DFT results

| formula | space group | system | theory | result | measured |
|---|---|---|---|---|---|
| C18H10Cl2O2S2 | P-1, No. 2 | - | GW (G0W0@HSE06) | calculated lowest direct band-gap energy E_dir 3.356 eV | optical gap 2.08 eV (295 K, optical spectroscopy) |
| Ba3In2O6 | I4/mmm, No. 139 | -1.6% biaxial strain in the (001) plane | SCAN0 | calculated lowest direct band-gap energy E_dir 3.945 eV; median optical excitation energy 10.65 eV | - |
| lithium hexahydridoplatinate(IV) (Li2PtH6) | Fm-3m, No. 225 | +2% uniaxial strain along [110], other dimensions held | GLLB-SC | calculated lowest direct band-gap energy E_dir 6.125 eV | - |
| SrNbNO2 | Ima2, No. 46 | at 10 GPa | optB88-vdW | calculated lowest direct band-gap energy E_dir 1.288 eV | SrNbNO2 (perovskite, I4/mcm) at ambient pressure: band gap 1.8 eV (powder, UV-vis diffuse reflectance spectroscopy) |
| Ac2SeTeBr2 | P-3m1 | - | M06-SX | calculated lowest direct band-gap energy E_dir 1.262 eV; hole effective mass (harmonic mean over directions) 0.362 m_e | - |
| CaBAsO5 | P3121, No. 152 | - | DFT-PBEsol | calculated lowest direct band-gap energy E_dir 2.953 eV | - |
| ZrPt2S3Se3 | P3m1, No. 156 | - | SCAN+rVV10 | calculated lowest direct band-gap energy E_dir 1.110 eV | - |
| ordered CsK0.5Rb0.5S3 | Cm, No. 8 | - | PBE0 | calculated lowest direct band-gap energy E_dir 3.352 eV | - |
| ordered Mg0.5Zn0.5Se | R3m, No. 160 | +2.4% biaxial strain in the (10-10) plane, other dimensions held | DFT-HSE06 | calculated lowest direct band-gap energy E_dir 2.420 eV; hole effective mass (harmonic mean over directions) 0.425 m_e; E(ε) − E(0) 10.84 meV per atom; mean in-plane stress σ∥ (positive = tensile) 2.782 GPa | - |
| B1 rubidium fluoride | - | +1% uniaxial strain along [110] | HSEsol | calculated lowest direct band-gap energy E_dir 7.737 eV | unstrained RbF (cubic NaCl, Fm-3m): band gap 10.0 eV |
| C12H16CdN2O8 | C2/m | at 3 GPa | DSH | calculated lowest direct band-gap energy E_dir 6.181 eV | - |
| ScTiO3 | Pmn21 | - | r²SCANh | calculated lowest direct band-gap energy E_dir 0.912 eV | - |
| Ga4Al3NAs6 | R3m, No. 160 | on the lattice of Ga4Al3NP6 | GW (G0W0@HSE06) | calculated lowest direct band-gap energy E_dir 0.951 eV | - |
| Al7As4Sb3 | R3, No. 146 | +0.8% uniaxial strain along [0001] | DFT-HSE06 | calculated lowest direct band-gap energy E_dir 2.329 eV; hole effective mass (harmonic mean over directions) 0.245 m_e; E(ε) − E(0) 0.604 meV per atom; uniaxial tensile stress (negative in compression) 0.947 GPa | - |
| ordered In0.625Ga0.25Al0.125N | P3m1, No. 156 | - | DFT-HSE06 | calculated lowest direct band-gap energy E_dir 1.234 eV | - |
| ordered In0.4Al0.2Ga0.4P0.8As0.2 | Cm, No. 8 | +1.2% uniaxial strain along [100] | DFT-PBEsol | calculated lowest direct band-gap energy E_dir 0.978 eV | - |